Computed values

formula	symmetry	expt.	functional	remark	formation energy [eV per atom]
CdMgP$_4$Si$_2$	I$\bar{4}$, No. 82	-	DFT-PBEsol	-	-0.32
S$_2$Sb$_2$Se	R$\bar{3}$m, No. 166	-	optB86b-vdW	-	-0.32
AuBa$_2$ClO$_2$	R$\bar{3}$m, No. 166	-	DFT (r2SCAN)	-	-2.30
InSe	I4/mcm, No. 140	InSe (R3m): formation enthalpy -118 kJ/mol, or -0.6114 eV/atom (powder, 298 K, standard enthalpy from Barin's thermochemical tables)	DFT-PBEsol	-	-0.41
CuInS$_2$	R3m, No. 160	CuInS2 (I-42d): formation enthalpy -221.7 kJ/mol	PET-OMAD-S (machine-learned potential)	-	-0.45
AgF$_6$K$_2$Rh	Fm$\bar{3}$m, No. 225	-	PET-MAD-S 1.6 (machine-learned potential)	-	-2.24
BaGa$_2$Mg$_4$Pb	P4/mmm, No. 123	-	DFT (LDA)	-	-0.29
Co$_8$Ru	I4/mmm, No. 139	-	DFT-PBEsol	-	0.10
CsLi$_2$RbS$_2$	P4mm, No. 99	-	r2SCAN+D4	-	-1.42
MgLa3N	Pm-3m	-	TPSS	-	-0.63
Hf$_5$Sc	P$\bar{6}$2m, No. 189	-	DFT (LDA)	doubtful: it includes the strain energy of another functional's geometry	0.03
HgMg$_3$S$_2$Se$_2$	R3m, No. 160	-	DFT-PBEsol	-	-1.01
TiVW$_2$	P4/mmm, No. 123	-	hybrid DFT (HSE06)	-	0.05
La$_2$MgNTl	P4/mmm, No. 123	-	PBEsol+SOC	doubtful: it includes the strain energy of another functional's geometry	-0.79
MgLu2HfO6	R-3	-	DFT (r2SCAN)	-	-3.55
Ag$_2$GeLaSn	I4mm, No. 107	-	hybrid DFT (HSE06)	-	-0.51
Au$_3$In$_3$Pd$_2$	P$\bar{6}$2m, No. 189	-	hybrid DFT (HSE06)	-	-0.43
Ca$_2$CdCuGa$_6$	C222, No. 21	-	vdW-DF3-opt2	-	-0.37
Al$_5$AsP$_2$Sb$_2$	R3m, No. 160	-	r2SCAN+D4	doubtful: it includes the strain energy of another functional's geometry	-0.43
NSTa	R$\bar{3}$m, No. 166	-	optPBE-vdW	-	-1.19
GaO$_4$P	I$\bar{4}$, No. 82	GaO4P (trigonal, P3121): formation enthalpy -1413 kJ/mol	optB86b-vdW	doubtful: it includes the strain energy of another functional's geometry	-2.23
KMg$_4$Sb$_3$	P4/mmm, No. 123	-	PET-MAD-S 1.6+D3(BJ) (machine-learned potential)	-	-0.62
CsGaI$_5$K$_3$	P1, No. 1	-	SG4	doubtful: it includes the strain energy of another functional's geometry	-1.27
Mg3Ti2	R-3m	-	TM	-	0.06
Mg4ZnO5	I4/mmm	-	DFT (r2SCAN)	-	-2.74
BaGa$_2$Pt$_3$	P6/mmm, No. 191	-	DFT (r2SCAN)	-	-0.90
FrK2I2Cl	Cm	-	DFT (r2SCAN)	-	-1.92
AgRbS$_4$Sb$_2$	C2, No. 5	-	SG4	-	-0.36
BiLiS	P2$_1$/m, No. 11	-	r2SCAN+rVV10	-	-0.84
Ga2TaAsO8	Cmmm	-	N12	doubtful: it includes the strain energy of another functional's geometry	-1.92
Al$_2$CdSe$_6$Zn$_2$	P1, No. 1	-	SevenNet-0 (machine-learned potential)	-	-0.76
C$_3$NZr$_4$	Cmmm, No. 65	-	TM	-	-1.25